Simulation summary

When LiYSeTe (P3m1) is calculated with DFT (PBEsol), the calculated E_g^dir is 1.718 eV. We ran HSE06@PBE on ferroelectric lithium niobate (R3c, rhombohedral) (ε_[11-20] = +1%, uniaxial) and found that its calculated E_g^dir is 5.426 eV. When unstrained LiNbO3 (R3c) is measured, the smallest direct gap is 3.9 eV (single crystal, 298 K, direct transition). When CaMgAsBr (Pmm2, orthorhombic) is calculated with GW (G0W0@PBE), the calculated E_g^dir is 2.181 eV. We ran PBEsol+D3 on Mg₃CdZn₂O₆ (Cm, monoclinic) and found that its calculated E_g^dir is 1.536 eV. We ran HSE06@PBE on KYHf₂O₆ (Fm-3m, cubic) and found that its calculated E_g^dir is 4.454 eV. When BiIn₂GaO₆ (R3, rhombohedral) is calculated with HSEsol, the calculated E_g^dir is 3.539 eV. We ran DFT (PBEsol) on LaAgHf₂O₆ (P4/mmm, tetragonal) (constrained to the LaAgTi₂O₆ lattice) and found that its calculated E_g^dir is 1.811 eV. When Mg₅ZnO₆ (C2/m, monoclinic) (ε_[100] = -1.2%, uniaxial) is calculated with DFT-LDA, the calculated E_g^dir is 4.155 eV. We ran PBE0@PBE on a sheet of Mo₃S₄Se₂ and found that its calculated E_g^dir is 2.890 eV. We ran PW91 on LaYAl₂O₆ (R32, rhombohedral) and found that its calculated E_g^dir is 4.594 eV. When BiTaF₈ (Cmmm, orthorhombic) is calculated with HSE06@PBE, the calculated E_g^dir is 5.047 eV. We ran PBE0@PBE on zinc-blende AlAs (F-43m) and found that its calculated E_g^dir is 3.199 eV. In the lab, it shows a smallest direct gap of 3.0 eV (300 K). When a sheet of Mo₃WS₈ (isotropic in-plane strain of +3.2%) is calculated with HSE06@PBE, the calculated E_g^dir is 1.809 eV. When GaAl₃Sb₄ (P-4m2, tetragonal) (pressurized to 2 GPa) is calculated with HSE06@PBE, the calculated E_g^dir is 1.567 eV. When Al2ZrO5 (Cmcm) (+1% biaxial strain in the (001) plane) is calculated with HSE03, the calculated E_g^dir is 6.329 eV. We ran GW (G0W0@PBE) on yttrium tantalate (P-4m2, tetragonal) and found that its calculated E_g^dir is 4.165 eV. In the lab, YTaO4 (C2/c) shows a band gap of 5.0 eV (transmittance).